Crystal, Symmetry, System, Method, Result, expt.
ruthenium zinc silicide (Ru3ZnSi2), #123, -, DFT (r2SCAN), magnetic moment per atom 0.00 Bohr magnetons per atom, -
zirconium tin oxide (Zr3SnO8), #215, -, DFT (r2SCAN), bulk modulus 224 GPa, -
anosovite-type tritantalum pentanitride, -, -, hybrid DFT (HSE06), formation energy per atom -1.15 eV per atom, "formation enthalpy = -849.8 kJ/mol (powder, high-temperature oxide melt drop solution calorimetry)"
Sc2CS, #194, -, DFT (r2SCAN), rigidity modulus 99 GPa; Young's modulus 238 GPa, -
holmium tungsten carbide (Ho2W2C3), #12, -, DFT (r2SCAN), rigidity modulus 121 GPa; Young's modulus 297 GPa, -
palladium tin selenide (PdSnSe), #198, -, DFT (r2SCAN), cell volume per atom 21.2 Å3/atom, -
Ge4SeS3, P-1, -, r2SCAN+D4, rigidity modulus 21 GPa; Young's modulus 51 GPa, -
Zr6ON, #163, (10-10) facet, DFT (r2SCAN), vacuum work function 3.01 eV, -
MnBaTeO6, #149, -, r2SCAN+U, magnetic moment per atom 0.00 Bohr magnetons per atom, -
AgCd2AlSe4, I-42m, -, DFT (r2SCAN), highest principal lattice thermal conductivity (LTC) at 300 K from an r2SCAN phonon BTE calculation 1.95 W/(m K), -
manganese iron silicide (MnFe3Si4), #146, (01-12) facet, DFT (r2SCAN), surface energy γ 1.91 J/m2, -
lanthanum tantalum nitride (La4TaN5), #79, -, DFT (r2SCAN), bulk modulus 123 GPa, -